DFT results

Experiment gives La (P63/mmc) a volume of 37.42 Å³/atom (diffraction). dhcp lanthanum (P6₃/mmc) was studied in r2SCAN+rVV10, where its mean atomic volume equals 36.0 Å3/atom.
Within r²SCAN, the (111) face of orthorhombic ordered TbGe₀.₂₅Si₀.₇₅ (Pmm2) is found to have a specific surface energy of 1.15 J m⁻².
Within r2SCAN+rVV10, In7IrSe20 (P1) is found to have a total magnetic moment per atom of 0.00 μB/atom.
When Mo3Si (Pm-3n) is measured, the formation enthalpy is -118.4 kJ/mol, or -0.3068 eV/atom (298 K, thermochemical tables). Within r²SCAN, A15 trimolybdenum silicide (Pm-3n) is found to have an E_form of -0.33 eV atom⁻¹.
Within r²SCAN, CeRhAl (Pnma) is found to have a bulk modulus B of 94 GPa.
Experimentally, NbB (Cmcm) has a volume of 11.39 Å³/atom (diffraction). cubic niobium monoboride (Fm-3m) was studied in r²SCAN, where its mean atomic volume equals 12.2 Å3/atom.
Within HSE, orthorhombic Sr₅Bi₂O₂ (Ima2) is found to have a total magnetic moment per atom of 0.00 μB/atom.
Ge2TeS (Pmc21) was studied in HSE, where its theoretical smallest direct band-gap energy Eg,dir equals 1.19 eV.
monoclinic Na₂ZnRhO₄ (P2/m) was studied in HSE (remark: the magnetic order is undecided), where its largest atomic magnetic moment equals 0.56 μB, its magnetisation μ0M equals 0.14 T and its energy of the lowest non-ferromagnetic order relative to the ferromagnetic state equals 0.0 meV per magnetic atom.
Within r2SCAN+D4, monoclinic HfGe₂F₈ (C2/m) is found to have a theoretical density of 4.65 g/cm^3 and an energy relative to competing phases of 61 meV/atom.
Within r²SCAN, hexagonal NaAu₂Zn₃ (P6/mmm) is found to have a mean atomic volume of 18.1 Å3/atom.
As measured, LiZnP (F-43m) has a band gap of 2.04 eV (direct). LiZnP (F-43m) was studied in G0W0 with spin-orbit coupling, where its theoretical E_gap equals 2.07 eV.
tetragonal SrPdF₄ (I4/mcm) was studied in GGA-PBEsol, where its mean atomic volume equals 14.9 Å3/atom.
Within r²SCAN, monoclinic Tl₂(SeO₃)₃ (P2₁/c) is found to have a total magnetic moment per atom of 0.00 μB/atom.
The (011) face of orthorhombic MgAgAl (Amm2) was studied in RPBE, where its H adsorption energy (RPBE) equals -0.122 eV, its adsorption energy of CO calculated with the RPBE functional equals -0.41 eV and its ΔE(*H) − ΔE(*CO) (GGA-RPBE) equals 0.29 eV.
Within r²SCAN, trigonal ordered In₀.₅Al₀.₅N (P3m1) is found to have a bulk modulus B of 168 GPa.
The neutral La vacancy (V_La) in orthorhombic LaRhGe (Pnma) (La-rich) was studied in r²SCAN, where its defect formation energy equals 2.94 eV.
Within a fit to the RPA's screening (on r2SCAN's bands), tetragonal KAlTe₂ (I4/mcm) is found to have a screening wavenumber of 1.15 Å⁻¹.
Within r2SCAN+rVV10, tetragonal BaAu₂Zn₂ (I4/mmm) is found to have a bulk modulus B of 68 GPa.
A substitutional As impurity at the S site (As_S) in rock-salt magnesium sulfide (Fm-3m) was studied in r2SCAN, against HSE06's band edges, where its EC − ED equals 2.84 eV, its acceptor level position above Ev equals 1.47 eV, its ionisation energy of the defect's deepest level with respect to the closer band edge equals 1.47 eV, its photon energy ħω_max at the maximum of the defect emission band equals 1.67 eV and its classical capture barrier equals 1.05 eV.
rhombohedral NdYTe₂ (R3m) was studied in r2SCAN+rVV10, where its E_form equals -1.64 eV atom⁻¹.
Within RPBE, the (20-1) face of monoclinic PdAg₂Sn₄ (C2/m) (remark: relaxed again to a volume 9% larger than its try's) is found to have an adsorption energy of CO calculated with the RPBE functional of -0.01 eV, an adsorption energy of COOH calculated with the RPBE functional of 0.06 eV and an E_ads(CO) − E_ads(COOH) (RPBE) of -0.08 eV.
Within r²SCAN, triclinic CaRuO₄ (P-1) is found to have an E_form of -1.81 eV atom⁻¹.
Within r²SCAN, tetragonal GaIrO₄ (I4₁md) is found to have a mean atomic volume of 10.3 Å3/atom.
The (0001) face of hexagonal TcRu (P-6m2) was studied in the study of adsorption in the RPA (on RPBE's orbitals and structures), where its energy of on-top CO relative to the most favourable alternative site in the random-phase approximation equals -0.17 eV.
Within r2SCAN, against HSE06's band edges, an interstitial H atom (Hᵢ) in monoclinic Ba₃Si₂As₄ (C2/c) is found to have an EC − ED of 0.52 eV, an ionisation energy of the defect's deepest level with respect to the closer band edge of 0.52 eV, an acceptor level position above Ev of 0.83 eV and a H⁺ interstitial formation energy at the valence band edge of 0.43 eV.
The (012) face of monoclinic Sc₂CuGe (P2₁/m) was studied in r²SCAN, where its specific surface energy equals 1.22 J m⁻².
Within r²SCAN, tetragonal Pt₂NiSn (I4/mmm) is found to have a mean atomic volume of 15.2 Å3/atom.
Within HSE, triclinic Al₁₅ZrW₈O₄₈ (P1) (remark: the magnetic order is undecided) is found to have a largest atomic magnetic moment of 0.43 μB and a magnetisation μ0M of 0.02 T.
Within LDA, the (131) face of orthorhombic Ti₃AlN (Cmcm) is found to have a specific surface energy of 2.57 J m⁻².
In experiments on LaZnAsO (P4/nmm), the band gap is 1.5 eV (tetragonal ZrCuSiAs-type, quoted from earlier work). ZrCuSiAs-type LaZnAsO was studied in HSE, where its theoretical smallest direct band-gap energy Eg,dir equals 1.32 eV.
The (001) face of tetragonal ZrTaN (P4/nmm) was studied in RPBE, where its O adsorption energy (RPBE) equals -0.01 eV.